formula, space group, case, theory, volume [Å³ per atom], expt.
ordered Hf₀.₅Ti₀.₅O₂, #119, "superlattice, 1/1 stacking", DFT (PBE), 12.9, -
SnPb3Te4, R3m, -, PET-OMAD-S (machine-learned potential), 32.9, -
Ga1 Ni1 Sb2 Zn2, #115, "superlattice, 1/1 stacking", DFT (PBEsol), 19.4, -
AgCuAl, I4mm, -, DFT (PBE), 14.8, -
Al2 C1 Ga2 O2 Si1, #156, "superlattice, 1/1 stacking", MACE-MPA-0 (machine-learned potential), 14.5, -
Mo3Ir, Pm-3n, -, DFT (PBE), 15.5, -
ordered CsSnI₀.₅Br₀.₅Cl₂, #123, "superlattice, 1/1 stacking", DFT (PBE), 38.8, -
Ta2Nb2CN2, I-4m2, 1 + 1 superlattice, DFT (PBEsol), 11.8, -
ordered Hf₀.₅Ti₀.₅TaNbC₃, #156, "superlattice, 1/1 stacking", DFT (r2SCAN), 11.2, -
CuAu-type Ga₀.₅In₀.₅P, -, -, GFN1-xTB (tight binding), 24.1, -
Co2 Ni4 Pd1 Pt1, #10, "superlattice, 2/2 stacking", EAM (force field), 11.9, -
Cr1 P2 Ta1, #44, -, PET-OMat-S (machine-learned potential), 14.4, -
Lu1 Zr1, #187, "superlattice, 1/1 stacking", DFT (PBE), 25.8, -
Bi1 Li1 S2, #123, -, DFT (PBE), 21.9, -
Co1 Cu1 Ni1, #156, -, PET-OMat-S (machine-learned potential), 11.1, -
Al2 As1 B2 N2 P1, #187, "superlattice, 3/3 stacking", PBE+D3(BJ), 14.5, -
C1 Ge1 Si1 Sn1, #156, -, DFT (PBEsol), 18.3, -
ordered AgTa₀.₅Nb₀.₅O₃, #155, "superlattice, 2/2 stacking", MACE-MPA-0 (machine-learned potential), 12.6, -
TiTaWVC2, Pm, 1 + 1 superlattice, optB88-vdW, 12.5, -
anatase hafnium oxide, -, -, DFT (PBE), 14.1, HfO2 (P21/c): volume 11.53 Å³/atom (diffraction)
As1 B4 N2 P1, #160, "superlattice, 2/2 stacking", DFT (PBE), 9.4, -
Bi2 Gd1 La1 Pt2, #115, "superlattice, 1/1 stacking", DFT (PBE), 27.2, -
ordered Hf₀.₅Ti₀.₅PdCdZn, #25, "superlattice, 2/2 stacking", DFT (PBEsol), 16.6, -
Ge1 Mg1 N4 Si1 Sn1, #8, "superlattice, 1/1 stacking", PET-OMAD-S (machine-learned potential), 12.6, -